Computed values

| compound | space group | theory | result | experiment |
|---|---|---|---|---|
| KSbTeSe | Pm | HSE06 hybrid DFT | calculated smallest direct band-gap energy Eg,dir 0.71 eV | - |
| MgPt₃O₆ | Cmmm | r2SCAN meta-GGA | calculated smallest direct band-gap energy Eg,dir 0.56 eV | - |
| Cr₃MnB₂ | F222 | r2SCAN meta-GGA | bulk modulus 237 GPa | - |
| Na₃CaCoFe₃O₈ | P4̄ | r2SCAN meta-GGA | largest local moment 3.55 μ_B; magnetisation μ0M 0.11 T; ferromagnetic stabilization energy relative to the lowest competing magnetic order -260 meV per magnetic atom | - |
| EuBeSiO₄ | P6₃ | r2SCAN meta-GGA | theoretical density 5.02 g/cc; decomposition energy ΔEd (compound minus competing phases) 7 meV/atom; energy of cohesion 6.28 eV atom⁻¹ | - |
| NaSrCrH₆ | F4̄3m | r2SCAN meta-GGA | degree of spin polarisation of a current flowing in the best direction 0.0 %; maximum altermagnetic spin splitting 0.00 eV; average AM spin splitting 0.000 eV | - |
| LuNiBe2Si | I4mm | r2SCAN meta-GGA | modulus of elasticity in shear 62.6 GPa; Young's modulus (Y) 160 GPa | - |
| La4Zr3O12 | R3 | HSE06 hybrid DFT | calculated E_gap 5.19 eV | - |
| sodium fluoborate (NaBF₄) | P4̄3m | DD-r2SCANH | calculated E_gap 14.89 eV | - |
| BeGa2S4 | Pc | r2SCAN meta-GGA | ΔHf -0.94 eV atom⁻¹ | - |
| Na2Cu2ZrS4 | C2/m | r2SCAN meta-GGA | r2SCAN-calculated ε_inf 7.75 | - |
| RbScInSe₃ | C2/m | r2SCAN+rVV10 | decomposition energy ΔEd (compound minus competing phases) 34 meV/atom | - |
| tungsten monoboride (WB) | Fm3̄m | r2SCAN meta-GGA | volume 11.0 Å³ per atom | WB (I41/amd): volume = 10.27 Å³/atom (diffraction) |
| CdSiN2 | I-42d | HSE06 hybrid DFT | calculated smallest direct band-gap energy Eg,dir 3.59 eV | - |
| K₂MgH₄ | I4/mmm | r2SCAN meta-GGA | theoretical density 1.63 g/cc; decomposition energy ΔEd (compound minus competing phases) -6 meV/atom; energy of cohesion 2.17 eV atom⁻¹ | - |
| PbAlB₂O₅F | Pmn2₁ | HSE06 hybrid DFT | calculated smallest direct band-gap energy Eg,dir 4.71 eV | - |